{"compound": "La4Ag8MgIn3", "space_group": "Pm-3m", "method": "DFT-PBE", "volume [Å³/atom]": 23.9}
{"compound": "GaSc3N4", "space_group": "P-43m", "system": "neutral V_Sc defect, 32-atom cell", "method": "DFT-PBEsol", "net spin moment of the cell [μB]": 3, "largest spin moment on one atom [μB]": 0.404}
{"compound": "Si5GeN8", "space_group": "Pm", "method": "HSE06@PBE", "theoretical widest gap near the Fermi level [eV]": 5.634, "theoretical gap between filled and empty levels [eV]": 5.634}
{"compound": "SnSiGe4N8", "space_group": "Pm", "method": "DFT-PBEsol", "theoretical band gap [eV]": 1.87}
{"compound": "B1 rubidium chloride", "system": "neutral Rb_i defect, 32-atom cell, Rb-rich", "method": "DFT-PBEsol", "remark": "doubtful", "formation energy [eV]": 2.41}
{"compound": "zinc telluride", "space_group": "P63mc", "system": "neutral V_Zn defect (site 2 of 2), 32-atom cell", "method": "DFT-PBEsol", "mean outward shift of the defect site's first shell of neighbours [Å]": -0.172, "largest shift of a host atom [Å]": 0.261}
{"compound": "HfSnO4", "space_group": "Cmmm", "system": "(100) slab, 13.4 Å film", "method": "DFT-PBE", "ionization potential [eV]": 7.50}
{"compound": "WMoO6", "space_group": "P4mm", "system": "Nb_W defect, 1 in 4", "method": "DFT (LDA)", "substitution energy [eV]": 0.10}
{"compound": "Li2TaNbO6", "space_group": "R3", "system": "neutral Ta_Li defect (site 1 of 2), 40-atom cell", "method": "DFT-PBE", "mean outward shift of the defect site's first shell of neighbours [Å]": -0.128, "largest shift of a host atom [Å]": 0.332}
{"compound": "ZrTiN2O", "space_group": "Cc", "system": "(010) slab, 8.1 Å film", "method": "MACE-MPA-0 (machine-learned potential)", "surface energy [J/m2]": 1.24}
{"compound": "TlIn", "space_group": "R-3m", "system": "(11-20) slab, 7.0 Å film", "method": "revPBE", "surface energy [J/m2]": 0.24}
{"compound": "Sc3AlN4", "space_group": "C2/m", "system": "Ti_Sc defect (site 1 of 2), 16.7% Ti", "method": "DFT (r2SCAN)", "theoretical widest gap near the Fermi level [eV]": 0.418, "theoretical gap between filled and empty levels [eV]": 0.000}
{"compound": "Sc4InN5", "space_group": "I4/mmm", "system": "(110) slab, 4.5 Å film", "method": "DFT-PBE", "electron affinity [eV]": 2.71}
{"compound": "gallium phosphate", "space_group": "I-4", "method": "HSE06@PBE", "theoretical smallest direct gap [eV]": 6.748, "expt.": "GaPO4 (P3121): band gap = 7.1 eV"}
{"compound": "CsLaS2", "space_group": "R-3m", "system": "neutral V_S defect, under +2% of biaxial strain in the (0001) plane (on the ordered crystal's own axes), 28-atom cell", "method": "DFT-PBEsol", "remark": "doubtful: the moment doesn't fit the electron count, so bands are partly filled on this k-mesh", "net spin moment of the cell [μB]": 1.143, "largest spin moment on one atom [μB]": 0.040}
{"compound": "Mg3ZnO4", "space_group": "P3m1", "system": "(11-20) surface, 8.0 Å film", "method": "DFT (LDA)", "theoretical band gap [eV]": 2.31}
{"compound": "Ti2Te2P", "space_group": "R-3m", "system": "freestanding sheet, 1 layer", "method": "DFT (LDA)", "work function [eV]": 5.13}
{"compound": "Sn4S5Se3", "space_group": "P1", "system": "neutral Se_S defect (site 1 of 5), 24-atom cell, from the pure elements", "method": "PBE+D3(BJ)", "formation energy [eV]": 0.29}
{"compound": "Sc2Sb2S3Te3", "space_group": "Cm", "system": "freestanding sheet, 1 layer", "method": "PBE+D3(BJ)", "remark": "doubtful", "ionization potential [eV]": 5.31}
{"compound": "RuC2", "space_group": "Pmmn", "system": "neutral V_C defect, 24-atom cell, Ru-rich", "method": "DFT-PBEsol", "formation energy [eV]": 3.08}
{"compound": "CsCl-type TiFe", "system": "(110) slab, 16.5 Å film", "method": "WC", "remark": "doubtful: it includes the strain energy of another functional's geometry", "surface energy [J/m2]": 2.80}
{"compound": "Al2PSb", "space_group": "R3m", "system": "neutral P_Al defect (next to 3 P and 1 Sb), 28-atom cell", "method": "DFT-PBEsol", "mean outward shift of the defect site's first shell of neighbours [Å]": 0.046, "largest shift of a host atom [Å]": 0.128}
{"compound": "Ta2O5", "space_group": "Cmmm", "system": "(010) surface, 13.1 Å film", "method": "DFT-PBE", "surface energy [J/m2]": 0.61}
{"compound": "InGaSe2", "space_group": "R3m", "system": "freestanding sheet, 3 layers", "method": "PET-OMAD-S+D3(BJ) (machine-learned potential)", "cleavage energy [J/m2]": 0.50}